| formula | symmetry | system | measured | method | remark | result |
|---|---|---|---|---|---|---|
| cubic GaSe (gallium selenide) | Fm-3m | - | GaSe (phase not stated): formation enthalpy = -161.2 kJ/mol | MACE-MPA-0 (machine-learned potential) | doubtful: it includes the strain energy of another functional's geometry | heat of formation -0.38 eV per atom |
| Ni4Bi3Sb | P-6m2 | -3% uniaxial strain along [1-100] | - | GGA-PBEsol | - | density of states within about 0.2 eV of the Fermi energy 0.599 states/eV per atom; strain-induced change in total energy 5.205 meV atom⁻¹; axial stress under uniaxial loading (tensile positive) -3.011 GPa |
| orthorhombic intermetallic Au4CoIn2Sn | Pmm2 | - | - | GGA-PBE | - | heat of formation 0.07 eV per atom |
| In6As | R-3m | - | - | PW91 | doubtful: it includes the strain energy of another functional's geometry | heat of formation 0.11 eV per atom |
| trigonal InAlPAs | P3m1 | - | - | DFT-LDA | - | volume 23.8 A^3/atom |
| tetragonal Sr2Zr2O5Te | I422 | under an applied pressure of 2 GPa | - | optB86b-vdW | - | theoretical min. direct gap 1.526 eV |
| rhombohedral C | R-3m | - | C (Fd-3m): volume = 5.67 Å³/atom (293 K, diffraction) | GFN1-xTB (tight binding) | - | volume 8.7 A^3/atom |
| CuI | P4/nmm | - | - | optB88-vdW | - | lowest zone-center optical phonon frequency (negative if imaginary) 27.51 1/cm |
| hexagonal B2NP | P-6m2 | - | - | rev-vdW-DF2 | - | heat of formation 0.11 eV per atom |
| Mn5Pd | P-3m1 | - | - | r²SCAN | doubtful: it includes the strain energy of another functional's geometry | heat of formation 0.50 eV per atom |
| orthorhombic HfTiN (hafnium titanium nitride) | Pmn2_1 | - | - | r²SCAN | - | density of states within about 0.2 eV of the Fermi energy 0.428 states/eV per atom |
| cubic Ba2AgSb (barium silver antimonide) | Fm-3m | +3% (001) biaxial strain, out-of-plane dimension fixed | - | GGA-PBEsol | - | lowest zone-center optical phonon frequency (negative if imaginary) 47.27 1/cm |
| InS | - | sheet, -1.5% uniaxial strain in its plane, at right angles to a shortest lattice vector | - | r²SCAN | - | CBM depth below vacuum 4.47 eV |
| skutterudite-type NiP3 | - | - | volume = 14.92 Å³/atom (diffraction) | GGA-PBEsol | - | volume 14.5 A^3/atom |
| tetragonal W4PI | P4mm | - | - | MACE-MPA-0 (machine-learned potential) | doubtful: it includes the strain energy of another functional's geometry | heat of formation 0.22 eV per atom |
| 51R-SiC | R3m | +1.5% [0001] uniaxial strain | unstrained SiC (51-layer polytype, R3m): volume = 10.34 Å³/atom (diffraction) | MACE-MPA-0 (machine-learned potential) | - | volume 10.7 A^3/atom |
| rhombohedral Cd5ZnS6 (cadmium zinc sulfide) | R3 | (0001) biaxial strain, ε = -3% | - | GGA-PBEsol | doubtful | strain-induced change in total energy 14.80 meV atom⁻¹ |
| trigonal CSi3 | P3m1 | - | - | GFN1-xTB (tight binding) | - | volume 16.3 A^3/atom |
| HfZrSn2Se8 (hafnium zirconium tin selenide) | - | ultrathin sheet | - | DFT-LDA | - | workfunction 5.94 eV |
| tetragonal EuPdPtAs2 (europium palladium platinum arsenide) | P4/nmm | (001) biaxial strain, ε = +1.5% | - | GGA-PBE | - | strain along the (001) plane normal -1.800 % |
| ZrSSe | - | ultrathin sheet, biaxial in-plane strain ε = +1.5% | - | GFN1-xTB (tight binding) | - | hole effective mass mh* harmonically averaged over directions 0.521 m_0; strain-induced change in total energy 3.769 meV atom⁻¹; average in-plane stress σ2D (+ tensile, − compressive) 0.921 N/m |
| tetragonal TiZrC2 (titanium zirconium carbide) | P4/mmm | - | - | PET-MAD-S 1.6 (machine-learned potential) | - | lowest zone-center optical phonon frequency (negative if imaginary) 227.7 1/cm |
| monoclinic Cu4BiAs3S4 | Pm | - | - | PW91 | doubtful: it includes the strain energy of another functional's geometry | heat of formation -0.16 eV per atom |
| monoclinic EuGaO3 (europium gallium oxide) | C2/m | -1.6% [100] uniaxial strain | - | HSE | - | net magnetic moment μ 1.20 μB/atom |